Crystal; Symmetry; System; Method; Remark; Result; experiment
AlGa7S8; P3m1, trigonal; -1% isotropic strain within the (0001) plane; HSE06+D3; -; "lattice constant a 3.542 Å; lattice constant c 31.92 Å; density 3.695 g/cm³; mean distance to the nearest neighbour 2.313 Å; shortest distance from Al to its first shell of neighbours 2.296 Å; longest distance from Al to its first shell of neighbours 2.505 Å"; -
lapieite (NiCuSbS3); -; -; SevenNet-l3i5+D3(BJ) (machine-learned potential); doubtful: it relaxed to a cell whose proportions differ from the given one's by over 8%; volume 17.6 Å³/atom; -
Sn4AgAuPd4; Pm, monoclinic; -; DFT (r2SCAN); -; "density 10.28 g/cm³; mean distance to the nearest neighbour 2.704 Å; lattice constant a 5.637 Å; lattice constant b 4.491 Å; lattice constant c 7.692 Å; β of the conventional cell 90.52 °"; -
Zn2Au4ScMg; R-3m, rhombohedral; R-3m ordering, 50% unlike pairs; v2-sregTM; -; density of states within about 0.4 eV of the Fermi level 0.374 states/eV per atom; -
Zn3Cd2MgS6; P3m1, trigonal; -1% isotropic strain within the (11-20) plane; GW (G0W0@PBE); -; calculated smallest direct gap 2.508 eV; -
Au2MgF8; I422, tetragonal; -; hybrid DFT (HSE06); -; volume 13.7 Å³/atom; Au2MgF8 (P21/c): volume = 14.02 Å³/atom (diffraction)
IrCu5; P4/mmm, tetragonal; -; MACE-MPA-0 (machine-learned potential); -; formation energy 0.08 eV/atom; -
In2Al5As4Sb3; R3m; -; SOGGA; -; volume 26.8 Å³/atom; -
titanium monosilicide; Cmmm, orthorhombic; ε_[001] = +0.5%, uniaxial; hybrid DFT (HSE06); -; volume 14.4 Å³/atom; -
OsHBr2Cl4; C2/m, monoclinic; -3% isotropic strain within the (100) plane; Hartree-Fock; -; magnetic moment 0.38 μB/atom; -
ZnW2C; R-3m, rhombohedral; -; PET-OMAD-S (machine-learned potential); -; bulk modulus 212 GPa; -
SnGeSi4N8; I-4, tetragonal; -; BEEF-vdW; -; lowest optical phonon at the zone centre (negative if imaginary) 148.4 cm⁻¹; -
Ti3VTe6; R-3; -; PET-OMat-S (machine-learned potential); -; volume 25.0 Å³/atom; -
cadmium telluride; R-3m, rhombohedral; -; PBEsol+D3(BJ); -; calculated smallest direct gap 0.538 eV; CdTe (sphalerite, F-43m): band gap = 1.5 eV (at Γ)
NbCrF6; P4/mmm, tetragonal; ISPIN = 1; DFT-PBEsol; -; volume 15.1 Å³/atom; NbCrF6 (I4/mmm): volume = 16.22 Å³/atom (293 K, diffraction)
Pd8Hf; I4/mmm, tetragonal; -; DFT (r2SCAN); -; "density 12.40 g/cm³; mean distance to the nearest neighbour 2.776 Å; lattice constant a 8.362 Å; lattice constant c 3.945 Å; mean distance from the Pd site to its 12 nearest neighbours 2.789 Å"; -
MoNb2Se6; C2/m, monoclinic; -; HSE06+D3(BJ); -; volume 20.2 Å³/atom; -
neptunium disilicide; C2/c, monoclinic; ε_[010] = +1.2%, uniaxial; DFT-PBEsol; -; magnetic moment 0.00 μB/atom; -
zirconium disulfide; -; free-standing 2D crystal, using the SnS2 cell parameters; DFT-PBEsol; -; electron affinity 5.33 eV; -
Sn3HfSSe7; Cm; +1% uniaxial strain along [010]; rVV10; -; "energy relative to the unstrained cell 0.724 meV/atom; uniaxial stress, positive in tension 0.861 GPa"; -
Pt3AuCd4; P4/mmm; on the lattice of Pt3AuZn4; DFT-PBEsol; -; density of states within about 0.2 eV of the Fermi level 0.228 states/eV per atom; -
InNbScC; P-3m1, trigonal; -; MACE-MPA-0 (machine-learned potential); without LO-TO splitting; highest zone-center phonon 500 cm-1; -
NpAsTe; P4/nmm, tetragonal; -; WC; -; magnetic moment 1.19 μB/atom; -
Fe6C3N2; R-3m, rhombohedral; at a pressure of 6 GPa; DFT (r2SCAN); -; "lattice constant a 3.157 Å; lattice constant c 33.80 Å; density 6.815 g/cm³; mean distance to the nearest neighbour 1.820 Å; shortest distance from C to its first shell of neighbours 1.823 Å; longest distance from C to its first shell of neighbours 1.988 Å"; -